Computed values

## TiVSi4 [Amm2], +3.6% biaxial strain in the (001) plane
DFT (PBEsol) results
density of states N(E) averaged over approximately E_F ± 0.2 eV: 0.538 states/eV per atom
E(ε) − E(0): 34.82 meV per atom
avg. in-plane stress (+ = tension): 11.20 GPa

## Ta2SnS6, freestanding sheet
DFT (PBEsol) results
density of states N(E) averaged over approximately E_F ± 0.2 eV: 0.205 states/eV per atom

## Ti3NbN4 [I4/mmm, #139], +1% (110) biaxial strain
DFT (PBE) results
density of states N(E) averaged over approximately E_F ± 0.2 eV: 0.455 states/eV per atom
E(ε) − E(0): 3.037 meV per atom
avg. in-plane stress (+ = tension): 5.473 GPa

## zinc-blende FeO [F-43m, #216]
DFT (PBE) results
remark: not the ground state
density of states N(E) averaged over approximately E_F ± 0.2 eV: 0.930 states/eV per atom
average v_F: 1.697 10⁵ m/s
degree of spin polarisation around E_F: -97.31 %
maximum spin magnetic moment on a single atom: 3.722 Bohr magnetons
experiment: FeO (Fm-3m): ordered moment 4.03 μB (for Fe, for the composition Fe₀.₉₉O, at 8 K, by neutron diffraction, on a powder)